First-principles data

hexagonal SiSn (P6$_{3}$mc) (-0.5% (0001) biaxial strain) was studied in CHGNet 0.3.0 (machine-learned potential) (remark: without LO-TO splitting), where its highest zone-center phonon frequency equals 299 cm⁻¹.
Within MACE-MPA-0 (machine-learned potential), WC-type NbN (P-6m2) (remark: without LO-TO splitting) is found to have a highest zone-center phonon frequency of 547 cm⁻¹.
hexagonal Zr$_{6}$BSnSi (P-6) was studied in PET-OMat-S (machine-learned potential) (remark: without LO-TO splitting), where its highest zone-center phonon frequency equals 480 cm⁻¹.
Within PET-OMAD-S (machine-learned potential), tetragonal Au-In-Sn compound AuInSn$_{2}$ (P4mm) (remark: without LO-TO splitting) is found to have a highest zone-center phonon frequency of 112 cm⁻¹.
Within MACE-MPA-0 (machine-learned potential), orthorhombic Ta$_{2}$NbC$_{3}$ (tantalum niobium carbide) (Immm) (remark: without LO-TO splitting) is found to have a highest zone-center phonon frequency of 627 cm⁻¹.
monoclinic TaBi$_{2}$PO$_{8}$ (Cm) was studied in MACE-MPA-0 (machine-learned potential) (remark: without LO-TO splitting), where its highest zone-center phonon frequency equals 887 cm⁻¹.
Within PET-MAD-S 1.6+D3(BJ) (machine-learned potential), tetragonal Ca$_{2}$SrSnF$_{8}$ (calcium strontium tin fluoride) (P4mm) (remark: without LO-TO splitting) is found to have a highest zone-center phonon frequency of 515 cm⁻¹.
Within DFT (PBE), wurtzite AlAs (P6$_{3}$mc) (remark: without LO-TO splitting) is found to have a highest zone-center phonon frequency of 349 cm⁻¹. Experiment gives AlAs (zinc blende, F-43m) a highest zone-centre phonon of 363 cm⁻¹ (Raman).
Within DFT (PBE), a sheet of CdBrI (in-plane strain: +1.6%, biaxial) (remark: without LO-TO splitting) is found to have a highest zone-center phonon frequency of 147 cm⁻¹.
Within DFT (PBEsol), Y2InAlN4 (P2/m) (remark: without LO-TO splitting) is found to have a highest zone-center phonon frequency of 624 cm⁻¹.
Within DFT (PBE), wurtzite ZnO (remark: without LO-TO splitting) is found to have a highest zone-center phonon frequency of 511 cm⁻¹. Measurements on ZnO (P63mc) find a highest zone-centre phonon of 551.7 cm⁻¹ (single crystal, 10 K, inelastic neutron scattering).
Within vdW-DF-C09, trigonal MgPb$_{2}$Se$_{2}$Te (P-3m1) (uniaxial strain ∥ [0001]: +2.4%) (remark: without LO-TO splitting) is found to have a highest zone-center phonon frequency of 236 cm⁻¹.
Within GFN1-xTB (tight binding), rock-salt TiN (Fm-3m) (+0.75% biaxial strain in the (001) plane) (remark: without LO-TO splitting) is found to have a highest zone-center phonon frequency of 302 cm⁻¹.
tetragonal MgZnO$_{2}$ (magnesium zinc oxide) (P4/mmm) (-0.75% (001) biaxial strain) was studied in DFT (PBEsol) (remark: without LO-TO splitting), where its highest zone-center phonon frequency equals 488 cm⁻¹.
orthorhombic Co-Ag-Sn compound CoAgSn$_{2}$ (Pmn2$_{1}$) was studied in PET-OMat-S (machine-learned potential) (remark: without LO-TO splitting), where its highest zone-center phonon frequency equals 230 cm⁻¹.
rock-salt AgF (Fm-3m) was studied in PBE+D3(BJ) (remark: doubtful; without LO-TO splitting), where its highest zone-center phonon frequency equals 198 cm⁻¹. Experimentally, it has a zone-centre TO phonon of 5.1 THz (NaCl structure).
monoclinic Ti$_{2}$CrN$_{3}$ (titanium chromium nitride) (C2/m) was studied in DFT (PBEsol) (remark: without LO-TO splitting), where its highest zone-center phonon frequency equals 632 cm⁻¹.
Within PBE+D3(BJ), hexagonal MoSSe (P-6m2) (remark: without LO-TO splitting) is found to have a highest zone-center phonon frequency of 455 cm⁻¹. In the lab, MoSSe (P3m1) shows a highest zone-centre phonon of 442 cm⁻¹ (film, 1 layer, 10 K, Raman).
Within DFT (PBEsol), alpha-Ga (uniaxial strain ∥ [010]: -1.6%) (remark: without LO-TO splitting) is found to have a highest zone-center phonon frequency of 239 cm⁻¹. In experiments on unstrained Ga (Cmce), the highest zone-centre phonon is 246 cm⁻¹ (Raman scattering).
trigonal Zn$_{5}$MgSe$_{3}$Te$_{3}$ (P3m1) was studied in DFT (PBEsol) (remark: without LO-TO splitting), where its highest zone-center phonon frequency equals 281 cm⁻¹.
cubic Li-Pd-Cd compound LiPd$_{2}$Cd (Fm-3m) was studied in DFT (PBE) (remark: without LO-TO splitting), where its highest zone-center phonon frequency equals 328 cm⁻¹.
Within DFT (r2SCAN), AlGaO3 (R3c) (+3.6% biaxial strain in the (0001) plane) (remark: without LO-TO splitting) is found to have a highest zone-center phonon frequency of 679 cm⁻¹.
hexagonal-diamond Ge (+3.6% biaxial strain parallel to (10-10), zero out-of-plane strain) was studied in PET-OMat-S (machine-learned potential) (remark: without LO-TO splitting), where its highest zone-center phonon frequency equals 260 cm⁻¹. In experiments on unstrained Ge (4-layer polytype, P63/mmc), the highest zone-centre phonon is 299 cm⁻¹ (powder, Raman).
hexagonal LaH$_{2}$F (P6/mmm) (uniaxial strain ∥ [11-20]: -1%) was studied in DFT (r2SCAN) (remark: without LO-TO splitting), where its highest zone-center phonon frequency equals 1154 cm⁻¹.
wurtzite InN (P6$_{3}$mc) (-3.6% biaxial strain parallel to (11-20), zero out-of-plane strain) was studied in DFT (PBEsol) (remark: without LO-TO splitting), where its highest zone-center phonon frequency equals 612 cm⁻¹. As measured, InN (F-43m) has a highest zone-centre phonon of 457 cm⁻¹ (film, Raman scattering).
trigonal HfSnS$_{4}$ (hafnium tin sulfide) (P-3m1) was studied in PBE+D3(BJ) (remark: without LO-TO splitting), where its highest zone-center phonon frequency equals 356 cm⁻¹.
A sheet of PbSe was studied in PET-OMAD-S (machine-learned potential) (remark: without LO-TO splitting), where its highest zone-center phonon frequency equals 163 cm⁻¹.
monoclinic AlGa$_{2}$As$_{2}$Sb (Cm) was studied in PET-OMAD-S+D3(BJ) (machine-learned potential) (remark: without LO-TO splitting), where its highest zone-center phonon frequency equals 359 cm⁻¹.
Within DFT (PBEsol), a sheet of H$_{2}$CdO$_{2}$ (in-plane strain: +1%, biaxial) (remark: without LO-TO splitting) is found to have a highest zone-center phonon frequency of 3767 cm⁻¹.
Within GFN1-xTB (tight binding), rocksalt TiC (Fm-3m) (remark: without LO-TO splitting) is found to have a highest zone-center phonon frequency of 380 cm⁻¹.
Within PET-OMAD-S (machine-learned potential), rhombohedral Sn$_{2}$Hf$_{3}$Ge$_{5}$ (tin hafnium germanide) (R3m) (remark: without LO-TO splitting) is found to have a highest zone-center phonon frequency of 225 cm⁻¹.
cubic Fe-Pd compound FePd (Pm-3m) was studied in rev-vdW-DF2 (remark: not the ground state; without LO-TO splitting), where its highest zone-center phonon frequency equals 173 cm⁻¹.